DFT results

GeSnSTe [Amm2], 2D form, 3 layers
functional: rev-vdW-DF2
remark: doubtful
work function: 4.56 eV

CsCl-type AuMg, (110) slab, 11.5 Å film
functional: DFT-PBE
density of states within about 0.2 eV of the Fermi level: 0.333 states/eV per atom

AgGdS2 [R3m], (11-20) slab, 6.6 Å film
functional: DFT-PBE
net magnetic moment: 1.75 μB per atom

ZnNiLaSi [Cmmm], (100) slab, 8.3 Å film
functional: MACE-MPA-0 (machine-learned potential)
surface energy: 1.11 J/m²

HfPdBi [I4mm], (110) surface, 7.2 Å film
functional: DFT-PBE
mean distance to the nearest neighbour: 2.809 Å
distance between the film's outermost nuclei: 5.015 Å
shortest distance between two atoms: 2.634 Å

Hf2TiS6 [C2/m], sheet, 2 layers
functional: r²SCAN+D3(BJ)
mean electron effective mass: 0.59 electron masses

ZnCdBe2Te4 [Cm]
functional: DFT-PBEsol
hole mass (harmonic mean over directions): 0.273 m_e
shear modulus (Hill average): 26.56 GPa
Young's modulus (Hill average): 68.06 GPa

CdMgF4 [Cmmm], O replacing F (4-fold site), under +1.5% of biaxial strain in the (010) plane ({110} on the underlying tetragonal axes), 25% O
functional: revPBE+D3(BJ)
net spin moment of the cell: 1 μB
largest spin moment on one atom: 0.899 μB

Si6Ge5Sn [P3m1], Mn replacing Si (site 4 of 6), 1 in 18
functional: DFT-PBE
calculated gap between filled and empty levels: 0.016 eV

W4SSe7 [Cm], sheet, 1 layer
functional: rev-vdW-DF2
mean electron effective mass: 0.47 electron masses

SnSi5C6 [P3m1], neutral C interstitial, 36-atom cell
functional: r²SCAN0
calculated widest gap near the Fermi level: 2.351 eV
calculated gap between filled and empty levels: 2.351 eV
net spin moment of the cell: 2 μB
largest spin moment on one atom: 0.421 μB

tetragonal BiOBr, 2D form, 1 layer
functional: rVV10
calculated smallest direct gap: 2.672 eV
experimental value: bulk BiOBr (P4/nmm): smallest direct gap 3.0 eV (293 K, optical absorption)

WMoS3Se [P3m1], Bi replacing Se (next to 3 Mo), 1 in 6
functional: DFT (LDA)
remark: doubtful
net spin moment of the cell: 0.035 μB
largest spin moment on one atom: 0.010 μB

InLiO2 [I4_1/amd], (001) slab, 7.1 Å film
functional: PBE+D3(BJ)
ionization potential: 5.29 eV

GaTlSSe, 2D form
functional: DFT-PBE
remark: doubtful
ionization potential: 5.25 eV

Al5PAs4 [Imm2]
functional: PET-MAD-S 1.6 (machine-learned potential)
elastic Debye temperature: 406.1 K

ZrHfO4 [P2_1/c]
functional: PET-OMat-S+D3(BJ) (machine-learned potential)
volume: 12.7 Å³ per atom

AlBiO3 [R-3], (11-20) surface, 5.0 Å film
functional: PBE+D3(BJ)
remark: doubtful: it includes the strain energy of another functional's geometry
surface energy: 0.98 J/m²

In3AlO6 [Cm]
functional: DFT-PBE
formation energy: -1.80 eV per atom

Ta [Im-3m], (110) slab, 9.3 Å film
functional: EAM (force field)
surface energy: 1.97 J/m²
experimental value: Ta (bcc, Im-3m): mean surface energy 2.8 J/m²

LuLaTe6 [Amm2], sheet, 1 layer
functional: PET-MAD-S 1.6 (machine-learned potential)
remark: doubtful: it includes the strain energy of another functional's geometry
formation energy: -1.07 eV per atom

SnS [Pnma]
functional: PET-OMAD-S (machine-learned potential)
volume: 23.2 Å³ per atom
experimental value: volume 24.31 Å³/atom (diffraction)

PbSnSeTe [R3m], (11-20) surface, 6.6 Å film
functional: DFT-PBEsol
ionization potential: 4.43 eV

SnPtSe4 [C2/m]
functional: PBE+D3(BJ)
mean spacing of the layers: 5.486 Å